DFT results

DFT-PBEsol predicts that Ba₂SnTiO₆ (P4/mmm, No. 123) (under 4 GPa pressure) has a volume of 13.0 Å³ per atom.

PBE+D3(BJ) gives Sn₄S₅Se₃ (Pm, No. 6) (Pm configuration, 54% heteroatomic pairs) a volume of 23.7 Å³ per atom.

DFT-PBEsol gives Zr₆CuZn (Pm3̄, No. 200) a volume of 19.6 Å³ per atom.

MACE-MPA-0 (machine-learned potential) predicts that Fe5Co4Ni (P4/mmm) has a volume of 11.7 Å³ per atom.

SevenNet-0 (machine-learned potential) gives Li2F (P-3m1) a volume of 12.9 Å³ per atom.

DFT-PBE gives KNbO₃ (R3̄, No. 148) a volume of 15.7 Å³ per atom. In experiments on KNbO3 (P4mm), the volume is 12.98 Å³/atom (diffraction).

DFT-PBEsol predicts that BaSO₄ (Cmcm, No. 63) has a volume of 16.6 Å³ per atom. As measured, BaSO4 (Pnma) has a volume of 14.44 Å³/atom (293 K, diffraction).

DFT (LDA) predicts that GaAl3P3As (R3m) has a volume of 20.6 Å³ per atom.

PET-MAD-S 1.6 (machine-learned potential) gives ScNbH₂ (Pmmm, No. 47) (+3.6% (100) biaxial strain) a volume of 12.3 Å³ per atom.

DFT-PBEsol predicts that SnSi₆Ge₇ (R3, No. 146) (-1.6% (0001) biaxial strain) has a volume of 21.7 Å³ per atom.

DFT-PBEsol gives Y₃Al₅N₈ (Cm, No. 8) a volume of 12.9 Å³ per atom.

DFT-r2SCAN gives TiVSi₄ (P2/c, No. 13) a volume of 13.2 Å³ per atom.

MACE-MPA-0 (machine-learned potential) predicts that CaPbTi₂O₆ (Pmm2, No. 25) has a volume of 13.8 Å³ per atom.

DFT (LDA) gives Al₃B₅N₈ (Pm, No. 6) a volume of 10.3 Å³ per atom.

GFN1-xTB (tight binding) gives InAl₂BP₄ (P3m1, No. 156) a volume of 20.3 Å³ per atom.

DFT-PBEsol gives MoReS₂Te₂ (Imm2, No. 44) (+2.4% (001) biaxial strain) a volume of 21.6 Å³ per atom.